| Formula | Symmetry | System | Theory | Remark | Result | observed |
|---|---|---|---|---|---|---|
| BIrNi2Zn | P4/mmm, no. 123 | - | PBEsol | - | density of states within about 0.2 eV of the Fermi energy 0.253 states/eV per atom; Voigt–Reuss–Hill shear modulus 90.23 GPa; E_Hill 237.4 GPa; c11 394.9 GPa; c12 108.2 GPa; c13 103.4 GPa | - |
| AuPdTi | I4mm, no. 107 | - | PET-OMAD-S (machine-learned potential) | - | compression modulus 171 GPa | - |
| Cr2MgO6Sn | R3, no. 146 | - | AM05 | - | net magnetization 0.60 μB/atom | - |
| HfOZr | P3m1, no. 156 | sheared by +2.4% between the [0001] and [1-100] axes | r2SCAN | - | average nearest-neighbor distance 2.296 Å; minimum first-shell distance around Zr 2.323 Å; maximum distance from Zr to its first-shell neighbors 2.360 Å | - |
| AuLaSb2 | P4/nmm, no. 129 | fixed LaCoSb2 cell | mBEEF | - | calculated electronic band gap 0.00 eV | unstrained AuLaSb2 (P4/nmm): band gap 0 eV (a metal, no gap) |
| Au2Ga2Se3Te | C2, no. 5 | - | PBEsol | doubtful: the cell and its end members may not have kept one structure | ΔH_mix relative to AuGaTe2 (I-42d) and AuGaSe2 (I-42d) 5.507 meV atom⁻¹ | - |
| CGeSi2 | I-42d, no. 122 | - | PET-OMAD-S (machine-learned potential) | - | enthalpy of formation 0.09 eV atom⁻¹ | - |
| Mg2SSeTe2Zn2 | Pm, no. 6 | - | PBEsol | doubtful | ε_s 9.6 | - |
| Ag2KO4V | I-42m, no. 121 | - | PBEsol | doubtful | ε_s 15.5 | - |
| AuCuGa2Te2Se2 | C2 | - | PBEsol | - | compression modulus 61 GPa | - |
| Mo2NbTa3W6 | Immm, no. 71 | - | HSEsol | - | density of states within about 0.4 eV of the Fermi energy 0.399 states/eV per atom; ΔH_mix relative to TaW2Mo (Immm) and TaW2Nb (Immm) -5.767 meV atom⁻¹ | - |
| FH2MgRb | P4/mmm, no. 123 | +1.5% [110] uniaxial strain | PBEsol | - | ε_s 8.7 | - |
| CaPt2Y | P4/mmm, no. 123 | -1.5% [001] uniaxial strain | rSCAN | - | density of states within about 0.2 eV of the Fermi energy 0.405 states/eV per atom; Fermi velocity averaged over the Fermi surface 7.387 10⁵ m/s | - |
| Au3RbS2 | P-3m1, no. 164 | - | PBEsol | - | hole eff. mass (directional harmonic avg.) 0.386 m_0; Voigt–Reuss–Hill shear modulus 5.77 GPa; E_Hill 15.17 GPa; c11 26.19 GPa; c12 14.76 GPa | - |
| Li4SO3H4 | Pm | - | MACE-MPA-0 (machine-learned potential) | doubtful: the cell and its end members may not have kept one structure | ΔH_mix relative to LiOH (Ama2) and LiSH (Ama2) 41.23 meV atom⁻¹ | - |
| GePt2SiTi2 | P-4m2, no. 115 | - | PBEsol on HSE06 bands + SOC | - | μ_h in the basal plane at 300 K 73.29 cm²/Vs; μ_h along c at 300 K 73.39 cm²/Vs; mean μ_p within the strained plane at T = 300 K 73.29 cm²/Vs; out-of-plane hole mobility at 300 K (normal to the strain plane) 73.39 cm²/Vs | - |